First-principles data

1. Sr2WMoO8 (I-4): r²SCAN formation energy -2.8 eV/atom
2. Ca2HfVN4 (P2/m, monoclinic): MACE-MPA-0 (machine-learned potential) bulk modulus 172 GPa
3. InGaSc4N6 (Cm, monoclinic): HSE calculated smallest direct gap 2.634 eV
4. CdHg2Zn2Te5 (R3m): HSE calculated smallest direct gap 0.872 eV
5. SrTiF5 (C2/c): HSE (remark: without LO-TO splitting) highest zone-center phonon frequency 575 cm-1
6. BaZn (Cmcm): GGA-PBEsol lattice constant a 5.170 Å, lattice constant b 11.22 Å, lattice constant c 4.532 Å, density 5.123 g/cm³, mean distance to the nearest neighbour 2.945 Å
7. BaCd2AgGe (I4mm, tetragonal): r²SCAN phonon-limited resistivity at 300 K 21 μΩ cm
8. Li2BaSe2 (P-3m1): PET-OMat-S+D3(BJ) (machine-learned potential) shear modulus (Hill average) 22.77 GPa, Young's modulus (Hill average) 56.48 GPa, elastic constant C11 59.26 GPa, elastic constant C12 17.71 GPa, elastic constant C13 24.32 GPa, elastic constant C33 79.83 GPa
9. SnSi7 (R3, rhombohedral): GGA-PBEsol (remark: doubtful: differences from other cells or methods may come from unequal k-meshes, smearings or other settings) mean linear thermal expansion coefficient at 300 K -1.450 10⁻⁶/K, mean Grüneisen parameter at 300 K -0.176
10. CsCl-type FeAl: LDA volume 11 Å³/atom; vs experiment: volume = 12.32 Å³/atom (diffraction)
11. LiO (P-6m2, hexagonal): r²SCAN calculated band gap 2.3 eV; vs experiment: LiO (P63/mmc): optical gap = 3.0 eV (powder, 295 K, UV/Vis diffuse reflectance)
12. KFeF6 (R-3m): HSE calculated band gap 3.9 eV
13. HfNbWAl9 (Fmm2): SG4 (remark: doubtful: it includes the strain energy of another functional's geometry) formation energy -0.3 eV/atom
14. ZrS2 (P63mc), +3.6% uniaxial strain along [0001], other dimensions held: DD-r2SCANH (remark: doubtful: the step to a band edge, which was taken from another method's bands, may not hold here) calculated band gap 2.1 eV; vs experiment: unstrained ZrS2 (P-3m1): band gap = 1.82 eV
15. WH (P6_3/mmc, hexagonal), -4.5% (0001) biaxial strain: GGA-PBEsol volume 8 Å³/atom
16. CaAg2Ga4 (I4/mmm): HSE density of states within about 0.2 eV of the Fermi level 0.408 states/eV per atom